Computed values

Experimentally, RbReO4 (I41/a) has a = 5.803, c = 13.167 Å (scheelite). We ran DFT (r2SCAN) on scheelite-type RbReO4 and found that its lattice constant a is 5.889 Å and its lattice constant c is 12.99 Å. When HfZrPt2GaBi (I-4) is calculated with r2SCAN+D3(BJ)-ATM, the volume is 21.0 Å³/atom. When a neutral vacancy on the chlorine sublattice (V_Cl) in a sheet of ZrBrCl (36-atom cell, from the pure elements) is calculated with hybrid DFT (HSE06) (remark: doubtful: it includes the strain energy of another functional's geometry), the formation energy is 3.99 eV. When a lithium atom occupying a cadmium lattice site (Li_Cd) in Cs3CdCl5 (I4/mcm) (1 in 4) is calculated with r2SCAN+D3(BJ)-ATM (remark: doubtful: it includes the strain energy of another functional's geometry), the substitution energy is 0.77 eV. When a (0001)-cut slab of Rh2Co (about 13 Å thick ({111} on the underlying cubic axes), with Ru for the outermost Rh) is calculated with DFT (LDA), the calculated band gap is 0.00 eV. When CrNi3Mo4B4 (Aem2) is calculated with hybrid DFT (HSE06) (remark: doubtful: it includes the strain energy of another functional's geometry), the energy of mixing from CrMoB and NiMoB in the P4/nbm structure is 12.26 meV/atom. When I substituting for Se (site 1 of 3) in Si2SSe3 (Cm) (1 in 24) is calculated with HSE06+D3, the calculated widest gap near the Fermi level is 1.960 eV, the calculated gap between filled and empty levels is 0.795 eV, the net spin moment of the cell is 1 μB and the largest spin moment on one atom is 0.132 μB. When the (001) surface of NaTlO2 (I41/amd) (9.4 Å film) is calculated with DFT (LDA), the calculated band gap is 0.00 eV. When a vanadium atom occupying a tungsten lattice site (next to 2 S and 4 Se) in TaW3S5Se3 (Pm) (1 in 6) is calculated with SevenNet-l3i5 (machine-learned potential) (remark: doubtful: it includes the strain energy of another functional's geometry), the substitution energy is -0.44 eV. We ran HISS on a dittmarite-type KH2NiPO5(100) slab (11.0 Å film) and found that its magnetic moment is 0.20 μB/atom. We ran DFT (PBEsol) on In3Au2Sb5 (C2/m) and found that its density of states within about 0.4 eV of the Fermi level is 0.514 states/eV per atom. We ran MS-B86bl on RuNi6Zn (P4/mmm) and found that its density of states within about 0.4 eV of the Fermi level is 1.318 states/eV per atom. When a neutral Zn-on-Te antisite (site 1 of 2) in Zn7S5Te2 (Cm) (28-atom cell, from the pure elements) is calculated with DFT (PBEsol) (remark: doubtful: it relaxed to a cell whose proportions differ from the given one's by over 8%), the formation energy is 3.28 eV. When the (100) surface of UNCl (P4/nmm) (7.6 Å film) is calculated with DFT (PBEsol) (remark: doubtful), the work function is 3.15 eV. We ran r2SCAN+D3(BJ)-ATM on a Ti3CuAl2(001) slab (P2/m) (6.8 Å film) and found that its work function is 4.25 eV. When Cu2PtNiAl4 (P4/mmm) is calculated with hybrid DFT (HSE06), the calculated band gap is 0.00 eV. We ran hybrid DFT (HSE06) on an AgCu7(110) slab (P4/mmm) (3.7 Å film) (remark: doubtful: it includes the strain energy of another functional's geometry) and found that its surface energy is 1.28 J/m2. When a (010) film of ScAsTe (about 8 Å thick (on the ordered crystal's own axes), with P for the outermost As) is calculated with DFT (PBEsol), the electron affinity is 4.35 eV. We ran DFT (r2SCAN) on an AuCuSn2(10-10) slab (P-3m1) (3.7 Å film) and found that its work function is 4.47 eV. We ran vdW-DF2 on Mo substituting for W (5-fold site) in Ag2W2O7 (P-1) (1 in 8) (remark: doubtful: it includes the strain energy of another functional's geometry) and found that its substitution energy is 0.62 eV. When Ba2WO5 (Pnma) is measured, the band gap is 3.9 eV (powder, UV-vis diffuse reflectance). When Ba2WO5 (Pnma) is calculated with hybrid DFT (HSE06), the calculated widest gap near the Fermi level is 4.354 eV and the calculated gap between filled and empty levels is 4.354 eV. We ran hybrid DFT (HSE06) on a PtPd4Cu4(001) slab (I4/mmm) (3.7 Å film) (remark: doubtful: it includes the strain energy of another functional's geometry) and found that its surface energy is 1.52 J/m2. When Ga substituting for B in CaPt3B (P-6m2) (1 in 6) is calculated with vdW-DF3-opt2, the density of states within about 0.4 eV of the Fermi level is 0.256 states/eV per atom. We ran r2SCAN+rVV10 on a neutral vacancy on the tin sublattice (V_Sn) (site 1 of 2) in TiSn4Se10 (P-3m1) (45-atom cell, from the pure elements) (remark: doubtful: the cell's symmetry or starting geometry may have kept it from a lower structure) and found that its formation energy is 5.59 eV.